First-principles data

When AgCl [P63/mmc] is calculated with r2SCAN (remark: without LO-TO splitting), the maximum zone-center phonon frequency (no LO-TO splitting) is 175 cm⁻¹. In the lab, AgCl (Fm-3m) shows a highest zone-centre phonon of 105 cm⁻¹ (290 K, far-infrared reflection).
When scheelite-type lithium scandium tetrafluoride (temperature: 300, mass of: Sc, mass: 88.9) is calculated with Boltzmann equation in the hybrid HSE06, with Sc's mass set to 88.9, the direction-averaged lattice thermal conductivity κ_lat at 300 K from the HSE06 phonon BTE with one element's atomic mass altered is 3.72 W/(m·K), the maximum directional κ_lat at T = 300 K from the phonon BTE with HSE06 force constants and an artificial mass for one element is 3.72 W/(m·K), the lattice thermal conductivity along the least conductive direction at 300 K (BTE, HSE06, atomic mass of one element changed) is 3.72 W/(m·K), the phonon thermal conductivity anisotropy (highest/lowest direction) at 300 K from the Boltzmann equation in HSE06, with mass substitution on one element is 1.00, the mean lattice thermal conductivity κl at 300 K from HSE06 Boltzmann transport, with all elements monoisotopic and one assigned a different mass is 3.73 W/(m·K) and the HSE06-BTE average phonon linewidth normalized by frequency at 300 K with mass substitution on one element is 4.01 %.
We ran r2SCAN on Li₄Al₂₀O₃₁ [P1, triclinic] and found that its net magnetic moment μ is 0.0 μB/atom.
When K₃BaNb₄O₁₂ [Im-3m, cubic] is calculated with r2SCAN, the ρ is 5.21 g cm⁻³, the energy above the lowest-energy combination of other phases is 0 meV per atom, the cohesive energy is 6.10 eV atom⁻¹ and the D(EF) is 0.15 per eV per atom.
We ran r2SCAN on Tb₄YN₃ [R-3m, rhombohedral] and found that its bulk modulus B is 93 GPa.
We ran HSE06+D3 on IOCl [R-3] and found that its theoretical direct band gap is 3.03 eV, its ρ is 3.87 g cm⁻³ and its energy above the lowest-energy combination of other phases is 99 meV per atom.
We ran r2SCAN on Ca2ZnSiTe [P63/mmc] (temperature: 300) and found that its proportion of heat-carrying phonon scattering due to four-phonon interactions in an r2SCAN BTE calculation at 300 K is 6.3 % and its thermal-conductivity-weighted median phonon mean free path at 300 K from r2SCAN BTE calculations is 31.6 nm.
We ran HSEsol on CuSn₄Se₄I [P3m1, trigonal] and found that its net magnetic moment μ is 0.0 μB/atom.
We ran AMSET without the carriers' screening of phonons (r²SCAN's bands fitted to HSE06's, with spin-orbit coupling) on zinc blende magnesium telluride (temperature: 600, bands: hse06, carriers: electrons, doping: 19) and found that its electron mobility at 600 K (AMSET) is 82 cm²/Vs, its μe (AMSET, 600 K, second-best axis) is 82 cm²/Vs, its polar optical phonon (POP) fraction of intrinsic electron scattering at 600 K is 96 %, its electron POP scattering rate at 600 K (undoped crystal) is 100.6 per ps, its electron drift mobility μ computed using AMSET at a carrier density of 10¹⁹ cm⁻³ and 600 K is 59 cm²/Vs and its σ (AMSET, ne = 10¹⁹ cm⁻³, T = 600 K) is 95 S/cm.
When nitrosyl hexafluorophosphate [P1, triclinic] is calculated with r²SCAN+rVV10, the ΔEf is -2.1 eV atom⁻¹.
We ran r²SCAN+rVV10 on HgZn₂Se₃ [Imm2, orthorhombic] and found that its volume per atom is 24 Å³/atom.
When the (103) surface of NaAlSi6O(CN2)4N6 [P21] is calculated with r2SCAN (remark: perhaps lowered by a distortion), the surface energy σ is 1.4 J/m².
When ZnGa₂GeP₄ [I-4, tetragonal] (start: HSE06) is calculated with G0W0 from HSE06, the lowest direct QP gap from one-shot GW starting from HSE06 is 2.14 eV and the difference between the lowest direct and fundamental band gaps (E_dir − Eg) from G₀W₀ on top of HSE06 is 0.19 eV.
When TlBaAsO₄ [Pnma, orthorhombic] is calculated with r2SCAN, the shear modulus is 23 GPa and the modulus of elasticity is 60 GPa.
We ran r²SCAN+rVV10 on the (01-11) facet of TiTa₂ [P-3m1, trigonal] and found that its vacuum work function is 4.8 eV.
When CsZnSb [P6₃/mmc, hexagonal] is calculated with HSE06, the theoretical band gap is 1.1 eV.
When Cs4GaAlBi4 [Pnma] (temperature: 300) is calculated with Boltzmann equation in PET-MAD, on a structure that the potential relaxed and DFT didn't, the wave-like tunneling fraction of κL at 300 K from the Boltzmann transport equation with a machine learning potential is 26.50 %, the four-phonon scattering fraction for heat-carrying phonons at 300 K (BTE, MLIP) is 9.2 %, the MFP below which phonons contribute 50% of κ_lat at 300 K (ML potential, BTE) is 14.6 nm, the κph(300 K) along a from Boltzmann transport with a machine-learned force field is 0.25 W/(m·K), the MLIP-based phonon thermal conductivity in the b direction at 300 K from Boltzmann transport theory is 0.27 W/(m·K) and the lattice thermal conductivity along [001] at 300 K obtained by solving the BTE with MLIP force constants is 0.22 W/(m·K).
When BaSr2CaSnSeS4 [Cmc21] is calculated with r²SCAN+rVV10, the ρ is 4.07 g cm⁻³, the energy above the lowest-energy combination of other phases is 81 meV per atom and the cohesive energy is 4.69 eV atom⁻¹.
We ran r2SCAN on the (211) facet of HgGa₂SiP₄ [I-4, tetragonal] and found that its surface energy σ is 0.8 J/m².
When Al2Ta6O11 [P-3m1] (temperature: 300) is calculated with r2SCAN, the phonon thermal conductivity κph in the direction where it is highest, from the Boltzmann equation with r2SCAN at 300 K is 29.89 W/(m·K), the lattice contribution to the thermal conductivity at 300 K (directional average, single isotope per element, r2SCAN + BTE) is 25.94 W/(m·K), the proportion of heat-carrying phonon scattering due to four-phonon interactions in an r2SCAN BTE calculation at 300 K is 1.7 %, the thermal-conductivity-weighted median phonon mean free path at 300 K from r2SCAN BTE calculations is 205.2 nm, the aa component of the lattice thermal conductivity tensor at 300 K (BTE with r2SCAN force constants) is 29.89 W/(m·K) and the lattice thermal conductivity along the b axis at 300 K (BTE, r2SCAN) is 29.89 W/(m·K).
We ran r2SCAN on CePd6O8 [Immm] and found that its bulk modulus B is 158 GPa.
We ran r2SCAN on the (101) facet of Li₂GeP₂ [I-42d, tetragonal] (remark: perhaps lowered by a distortion) and found that its surface energy σ is 0.5 J/m².
When hafnium tungstate [C2/c, monoclinic] is calculated with HSE06, the theoretical band gap is 4.5 eV.
We ran r²SCAN, of the electrons alone, at long wavelengths on TiSnF₆ [P1, triclinic] and found that its linear birefringence is 0.100 and its refractive index is 1.701.
We ran r2SCAN on TiCoBe₂ [I4/mmm, tetragonal] and found that its ρ is 5.00 g cm⁻³, its energy above the lowest-energy combination of other phases is 104 meV per atom, its cohesive energy is 4.46 eV atom⁻¹ and its D(EF) is 0.42 per eV per atom.
We ran r²SCANh on Pd₃SnO₈ [P2₁/c, monoclinic] and found that its theoretical direct band gap is 1.23 eV, its ρ is 7.30 g cm⁻³ and its energy above the lowest-energy combination of other phases is 49 meV per atom.
When ScGeAsTe₄ [Pnma, orthorhombic] (temperature: 300) is calculated with r2SCAN, the phonon thermal conductivity κph in the direction where it is highest, from the Boltzmann equation with r2SCAN at 300 K is 2.38 W/(m·K), the lattice contribution to the thermal conductivity at 300 K (directional average, single isotope per element, r2SCAN + BTE) is 1.41 W/(m·K), the proportion of heat-carrying phonon scattering due to four-phonon interactions in an r2SCAN BTE calculation at 300 K is 11.5 %, the thermal-conductivity-weighted median phonon mean free path at 300 K from r2SCAN BTE calculations is 13.6 nm, the aa component of the lattice thermal conductivity tensor at 300 K (BTE with r2SCAN force constants) is 0.75 W/(m·K) and the lattice thermal conductivity along the b axis at 300 K (BTE, r2SCAN) is 2.38 W/(m·K).
When the (331) facet of Hf₃TaNi₂ [Fd-3m, cubic] (without spin polarization) is calculated with r2SCAN, the surface energy σ is 2.3 J/m².
When NdTa7O19 [P1] (temperature: 300) is calculated with r2SCAN, the c-axis lattice thermal conductivity at 300 K from the Boltzmann transport equation with r2SCAN is 2.05 W/(m·K).
When kesterite-type copper magnesium tin selenide is calculated with r2SCAN, the phonon thermal conductivity κph in the direction where it is highest, from the Boltzmann equation with r2SCAN at 300 K is 4.67 W/(m·K).
We ran r2SCAN on TiV₂N₃ [R-3m, rhombohedral] and found that its theoretical band gap is 0.0 eV.
When Li4H [R-3m] (spin-orbit: if heavy) is calculated with phonons alone in r²SCAN, at 300 K, the phonon-limited electrical resistivity at 300 K (r2SCAN, including any spin-orbit correction) is 13.17 μΩ cm and the electron MFP at 300 K (r²SCAN, incl. SOC correction if any) is 10.8 nm.